DFT results

compound  symmetry  system  functional  remark  result  measured
rhombohedral barium metatitanate  -  +2% uniaxial strain along [0001], other dimensions held  rigid-ion Morse (force field)  doubtful  energy relative to the unstrained structure 5.206 meV per atom; tension-positive uniaxial stress 6.397 GPa  -
Hf2O8TiZr  P2, monoclinic  +0.8% uniaxial strain along [001]  SevenNet-l3i5 (machine-learned potential)  -  volume per atom 13.7 A^3/atom  -
K2CrO4  Cmcm  -  r²SCAN  without LO-TO splitting  ω_max(Γ) 964 cm⁻¹  -
Ge3Si2Zr  Cm, monoclinic  -  GGA-PBEsol  -  volume per atom 20.2 A^3/atom  -
PtSe2Te4Ti2  P3m1, trigonal  -  GGA-PBE  -  N(E) within ~0.2 eV of EF 0.477 states/eV per atom  -
MgO4Zn3  P3m1, trigonal  -2.4% biaxial strain in the (0001) plane  GGA-PBEsol  -  hole conductivity effective mass (directional harmonic mean) 0.770 m₀; energy relative to the unstrained structure 9.706 meV per atom; average in-plane stress (tensile positive) -5.377 GPa  -
tellurium (Te)  Pm-3m, cubic  -  revPBE+D3(BJ)  -  volume per atom 30.5 A^3/atom  Te (P3121): volume = 33.99 Å³/atom (diffraction)
ZnZr2NiIn  Cmmm  at 10 GPa  r²SCAN  -  N(E) within ~0.2 eV of EF 0.508 states/eV per atom  -
BN2Ru  P-6m2, hexagonal  -  DFT-LDA  doubtful: it relaxed to a cell whose proportions differ from the given one's by over 8%  enthalpy of formation 0.42 eV per atom  -
MoS2Se2Ta  P3m1, trigonal  -3% biaxial strain in the (0001) plane  PBE+D3(BJ)  -  N(E) within ~0.2 eV of EF 0.441 states/eV per atom; energy relative to the unstrained structure 28.28 meV per atom; average in-plane stress (tensile positive) -7.953 GPa  -
AlAs3B2  P3m1, trigonal  -0.8% biaxial strain in the (0001) plane  rVV10  -  N(E) within ~0.4 eV of EF 0.230 states/eV per atom; energy relative to the unstrained structure 2.063 meV per atom; average in-plane stress (tensile positive) -2.208 GPa  -
NbO6PSr2  P4/mmm, tetragonal  -  GGA-PBE  -  volume per atom 12.9 A^3/atom  -
As2Ga3P  P3m1, trigonal  -  GFN1-xTB (tight binding)  -  lowest optical phonon frequency at Γ (imaginary shown as negative) 46.78 cm⁻¹  -
Cr2CN  P-6m2  +2.4% biaxial strain in the (10-10) plane  GGA-PBEsol  -  volume per atom 8.2 A^3/atom  -
CdSe2Zn  R-3m, rhombohedral  -  GGA-PBEsol  -  ρ_calc 6.900 g/cm3; average nearest-neighbour interatomic distance 2.689 Å; cell length a 3.839 Å; c-axis lattice parameter 18.99 Å; Se-site bond length averaged over the 6 nearest neighbours 2.725 Å  -
Ga2N3Y  Immm, orthorhombic  -  WC  -  lowest optical phonon frequency at Γ (imaginary shown as negative) -194.9 cm⁻¹  -
lutetium orthoaluminate (LuAlO3)  I4/mcm, tetragonal  -  HSE06@PBE  -  theoretical band gap 5.88 eV  -
CoMnO7V2  C2, monoclinic  -3% uniaxial strain along [010]  GGA-PBEsol  doubtful  N(E) within ~0.4 eV of EF 0.484 states/eV per atom; spin polarisation of the electronic states near the Fermi level -44.77 %  -
lithium zinc thiophosphate (LiZnPS4)  I-4, tetragonal  at 1 GPa  r²SCAN  -  volume per atom 20.8 A^3/atom  LiZnPS4 (I-4) at ambient pressure: volume = 20.96 Å³/atom (diffraction)
AsBrTa4  P4mm, tetragonal  -  SCAN  -  N(E) within ~0.2 eV of EF 0.638 states/eV per atom  -
Se2TaV  R-3m, rhombohedral  -  DFT-LDA  doubtful  N(E) within ~0.2 eV of EF 1.115 states/eV per atom; average Fermi velocity 3.300 10⁵ m/s  -
AuFe2Ni2Pt3  Pmm2, orthorhombic  -  GGA-PBEsol  -  volume per atom 13.4 A^3/atom  -
Pb4SSeTe2  P4/mmm, tetragonal  -  GFN1-xTB (tight binding)  -  volume per atom 27.7 A^3/atom  -
B5N6Sb  Amm2, orthorhombic  -  PBE+D3  doubtful  N(E) within ~0.4 eV of EF 0.221 states/eV per atom  -
Li2VSe2  Fmm2  -  PW91  -  magnetization M 0.60 Bohr magnetons per atom  -
Cu2SbNi3O8  P63mc  -  r²SCAN  -  largest on-site spin moment 1.490 Bohr magnetons  -
GeNi3Si3Ti  Pm, monoclinic  -  MACE-MPA-0 (machine-learned potential)  -  Voigt–Reuss–Hill shear modulus 48.73 GPa; isotropic Young's modulus in the Voigt–Reuss–Hill (VRH) scheme 131.1 GPa; Voigt-Reuss-Hill Poisson ratio ν_VRH 0.345; longitudinal sound speed in the polycrystalline material 5.898 km s⁻¹; shear sound speed (polycrystalline) 2.869 km s⁻¹; Debye temperature derived from elastic moduli 404.5 K  -
InBNSb  P3m1  -  r²SCAN  -  volume per atom 17.4 A^3/atom  -
Ge2N4Si  Pm, monoclinic  +2% uniaxial strain along [010]  DFT-LDA  -  cell length a 7.819 Å; lattice constant b 3.068 Å; c-axis lattice parameter 7.830 Å; ρ_calc 4.673 g/cm3; average nearest-neighbour interatomic distance 1.781 Å; min. N–1NN distance 1.731 Å  -
SnSi7C8  Cm  -4.5% uniaxial strain along [001], other dimensions held  GGA-PBE  -  average nearest-neighbour interatomic distance 1.872 Å; min. Si–1NN distance 1.799 Å; longest Si–neighbour distance in the first coordination sphere 1.961 Å  -
Ga6KNa3  I4mm, tetragonal  at 4.5 GPa  PW91  -  N(E) within ~0.2 eV of EF 0.056 states/eV per atom  -
cubic strontium titanium trioxide  -  -  r²SCAN  doubtful: it includes the strain energy of another functional's geometry  enthalpy of formation -3.48 eV per atom  formation enthalpy = -1672.4 kJ/mol, or -3.4666 eV/atom (298 K)